Calculated properties

4H-Ge in P6$_3$/mmc, No. 194; MACE-MPA-0 (machine-learned potential); cell volume per atom 23.5 Å^3/atom [observed: Ge (Fd-3m): volume 22.64 Å³/atom (298 K, diffraction)]
O$_8$PbSi$_2$Sn in Pm, No. 6; PBEsol; ρ$_{calc}$ 6.807 g/cm³; average nearest-neighbor distance 1.877 Å; a 4.449 Å; unit cell dimension b 2.992 Å; length of lattice vector c 9.346 Å; β (conventional cell) 90.13 °